Calculated properties

Crystal, Space group, Theory, Result, experiment
CaMgF4, C2/c, the RPA on formation and cohesion (on r²SCAN's orbitals), cohesive energy by the RPA 4.94 eV per atom; formation energy by the RPA -3.97 eV per atom, -
ordered MgTe0.2Se0.8, I-4m2, the RPA on formation and cohesion (on r²SCAN's orbitals), cohesive energy by the RPA 3.28 eV per atom; formation energy by the RPA -1.42 eV per atom, -
TiCoPt, P4/nmm, the RPA on formation and cohesion (on r²SCAN's orbitals), cohesive energy by the RPA 5.26 eV per atom, -
HgIn2Te2, Ibam, the RPA on formation and cohesion (on r²SCAN's orbitals), cohesive energy by the RPA 2.05 eV per atom, -
Ba4Zn, I4/mmm, the RPA on formation and cohesion (on r²SCAN's orbitals), cohesive energy by the RPA 1.71 eV per atom; formation energy by the RPA -0.055 eV per atom, -
white P, P-1, the RPA on formation and cohesion (on r²SCAN's orbitals), cohesive energy by the RPA 3.17 eV per atom; formation energy by the RPA 0.17 eV per atom, "P (phase not stated): cohesive energy = 3.43 eV per atom (0 K); P (red): formation enthalpy = -18.4 kJ/mol (298 K, relative to white P)"
BaSi, Cmcm, the RPA on formation and cohesion (on r²SCAN's orbitals), cohesive energy by the RPA 3.62 eV per atom; formation energy by the RPA -0.49 eV per atom, "formation enthalpy = -100.2 kJ/mol (powder, Knudsen effusion vapour pressures)"
ordered MgTe0.5Se0.5, R3m, the RPA on formation and cohesion (on r²SCAN's orbitals), cohesive energy by the RPA 3.11 eV per atom; formation energy by the RPA -1.28 eV per atom, -
Sr4N2IBr, R-3m, the RPA on formation and cohesion (on r²SCAN's orbitals), cohesive energy by the RPA 3.65 eV per atom; formation energy by the RPA -1.40 eV per atom, -
orthorhombic Fe3B, Pnma, the RPA on formation and cohesion (on r²SCAN's orbitals), cohesive energy by the RPA 4.76 eV per atom; formation energy by the RPA -0.195 eV per atom, -
CsCl-type TiFe, -, the RPA on formation and cohesion (on r²SCAN's orbitals), cohesive energy by the RPA 4.76 eV per atom, -
C4H7O4N7, P-1, the RPA on formation and cohesion (on r²SCAN's orbitals), cohesive energy by the RPA 3.99 eV per atom; formation energy by the RPA 0.01 eV per atom, -